First-principles data

[DFT (PBEsol)] Ca5 Ge1 Si2 (No. 140): volume = 26.2 Å³/atom
[HSE06+D3] As1 Au1 S1 (No. 11): volume = 21.4 Å³/atom
[r2SCAN+U] Mg2 O6 Sb1 V1 (No. 146): free path beyond which half of the heat is carried at 300 K by the Boltzmann equation in r2SCAN+U = 58.6 nm, share of the heat-carrying phonons' scattering that is by four-phonon collisions at 300 K by the Boltzmann equation in r2SCAN+U = 3.0 %
[HSE06 hybrid DFT] Ba1 Cu2 S4 Sn1 (No. 152): theoretical least direct gap = 1.61 eV, theoretical band gap with spin-orbit coupling = 1.60 eV; vs measured: band gap = 1.96 eV (powder), band gap = 1.88 eV (UV-vis diffuse reflectance)
[HSE06, of the electrons alone, at long wavelengths] pyrochlore Lu₂Ti₂O₇ (No. 227): birefringence = 0.000, refractive index = 2.214
[DFT (PBEsol)] N4 Ta3 Zr1 (No. 221), (210) surface plane (remark: perhaps lowered by a distortion): surface energy = 2.05 J/m2
[r2SCAN+U] Ca2 Ni1 O6 W1 (No. 14): lowest optical vibration at Γ = 88 cm⁻¹
[r2SCAN meta-GGA] Ga4 Ho1 Ti2 (No. 139), (001) surface plane: surface energy = 1.54 J/m2
[Boltzmann transport at a constant relaxation time (r2SCAN's bands fitted to HSE06's, with spin-orbit coupling)] Cu1 Ge1 P1 S1 (No. 160), temperature: 600, bands: hse06, doping: 19: Seebeck coefficient with 10¹⁹ electrons per cm³ at 600 K from the bands alone = -366 μV/K, conductivity mass with 10¹⁹ electrons per cm³ at 600 K = 0.29 mₑ, complexity factor with 10¹⁹ electrons per cm³ at 600 K = 5.1, peak power factor with electrons at 600 K for 10 fs = 36.2 μW/(cm K²), peak power factor with electrons at 600 K for 10 fs along the best axis = 49.4 μW/(cm K²), ratio of the best axis's peak power factor with electrons at 600 K to the worst axis's at that doping = 4.5
[r2SCAN's bands fitted to HSE06's (with spin-orbit coupling)] Ag2 Ca1 Ge1 S4 (No. 111): band gap of the bands used, in HSE06 with spin-orbit coupling = 1.89 eV
[r2SCAN meta-GGA] Mg2 Pd5 Sb1 (No. 55): shear modulus = 36 GPa, Young's modulus = 100 GPa
[r2SCAN meta-GGA] Al2 Mg1 N4 Si1 (No. 121): lattice thermal conductivity in its best direction at 300 K by the Boltzmann equation in r2SCAN = 125.91 W/(m K)
[rev-vdW-DF2] Ba3 Cl4 F4 Pb1 (No. 99): net magnetic moment = 0.00 μB/atom
[G0W0@r2SCAN, before the exciton] hexagonal Li2O2 (P63/mmc): theoretical band gap by G0W0, before the exciton = 6.33 eV
[Boltzmann equation in the hybrid HSE06] corundum-type Mg₄Ta₂O₉, temperature: 300: mean lattice thermal conductivity at 300 K by the Boltzmann equation in HSE06 = 7.22 W/(m K), lattice thermal conductivity in its worst direction at 300 K by the Boltzmann equation in HSE06 = 6.86 W/(m K), ratio of the best direction's lattice thermal conductivity to the worst's at 300 K by the Boltzmann equation in HSE06 = 1.16, mean width of the phonons, as a share of their frequency, at 300 K by the Boltzmann equation in HSE06 = 1.73 %, share of the lattice thermal conductivity that is tunnelling between modes at 300 K by the Boltzmann equation in HSE06 = 7.64 %
[perturbation theory (r2SCAN)] Cu2ZnSiTe2Se2 (Fmm2): electronic permittivity, as AMSET was given it = 9.9
[r2SCAN+rVV10] HgIn4Te2Se (P2/m): formation energy = -0.34 eV/atom
[Boltzmann equation in r2SCAN] Cd4 Hg1 Te5 (No. 82), temperature: 300: mean lattice thermal conductivity in r2SCAN at 300 K = 1.56 W/(m K), lattice thermal conductivity in its worst direction at 300 K by the Boltzmann equation in r2SCAN = 1.40 W/(m K), ratio of the best direction's lattice thermal conductivity to the worst's at 300 K by the Boltzmann equation in r2SCAN = 1.17, mean width of the phonons, as a share of their frequency, at 300 K by the Boltzmann equation in r2SCAN = 4.09 %, share of the lattice thermal conductivity that is tunnelling between modes at 300 K by the Boltzmann equation in r2SCAN = 6.85 %
[r2SCAN meta-GGA] As3 Ca2 Pt7 Sc1 (No. 119), (116) surface plane: surface energy = 1.14 J/m2
[r2SCAN+U] CaMnSi2O6 (C2/c): largest atomic moment = 4.22 μB, magnetisation = 0.00 T, lead of parallel spins over the best other order = -8.6 meV per magnetic atom
[r2SCAN meta-GGA] Cu1 Ga5 Te8 (No. 111): density = 5.59 g/cm³, energy above competing phases = 7 meV/atom, cohesive energy = 2.97 eV/atom
[r2SCAN+rVV10] As1 In1 Te3 (No. 160), (11-20) surface plane: surface energy = 0.39 J/m2
[DD-r2SCANH with spin-orbit coupling] Cu2 Ga2 S3 Te1 (No. 5): theoretical band gap = 1.78 eV
[TASK] Ga2 Mg2 Te5 (No. 164): theoretical excess of the least direct gap over the band gap in TASK = 0.00 eV
[r2SCAN meta-GGA] Al1 Ca1 La1 O4 (No. 63): density = 5.30 g/cm³, energy above competing phases = 35 meV/atom, cohesive energy = 6.46 eV/atom
[Boltzmann equation in PBEsol] Zn2PI (I-42d), temperature: 300: mean lattice thermal conductivity at 300 K by the Boltzmann equation in PBEsol = 1.69 W/(m K), lattice thermal conductivity in its worst direction at 300 K by the Boltzmann equation in PBEsol = 1.63 W/(m K), ratio of the best direction's lattice thermal conductivity to the worst's at 300 K by the Boltzmann equation in PBEsol = 1.11, mean width of the phonons, as a share of their frequency, at 300 K by the Boltzmann equation in PBEsol = 3.17 %, share of the lattice thermal conductivity that is tunnelling between modes at 300 K by the Boltzmann equation in PBEsol = 8.88 %
[HSE06 hybrid DFT] Cd1 Hg3 Se4 (No. 31): theoretical band gap = 0.29 eV
[r2SCAN, harmonic] Ni3InSn2 (P6/mmm): lowest optical phonon at Γ (negative if imaginary) by r2SCAN = 86 cm⁻¹, highest phonon at Γ without the LO shift by r2SCAN = 249 cm⁻¹, lowest phonon among the waves that double the cell (negative if imaginary) by r2SCAN = 57 cm⁻¹, most imaginary phonon (negative, or 0 if there is none) by r2SCAN = 0 cm⁻¹, top of the phonon spectrum by r2SCAN = 274 cm⁻¹, mean phonon frequency by r2SCAN = 154 cm⁻¹
[r2SCAN meta-GGA] K2CdGeS4 (C2): density = 2.91 g/cm³, energy above competing phases = 41 meV/atom, cohesive energy = 3.30 eV/atom
[r2SCAN meta-GGA] Ga1 O4 Ta1 (No. 109), nonmagnetic calculation: formation energy = -2.65 eV/atom
[r2SCAN meta-GGA] B1 Ba1 K1 O3 (No. 12): shear modulus = 24 GPa, Young's modulus = 66 GPa
[HSE06 hybrid DFT] Ba2 O1 Te1 (No. 129): theoretical least direct gap = 2.65 eV; vs measured: optical gap = 2.93 eV (for light polarised perpendicular to c, at an unstated temperature, by optical absorption, on a thin flake of a single crystal)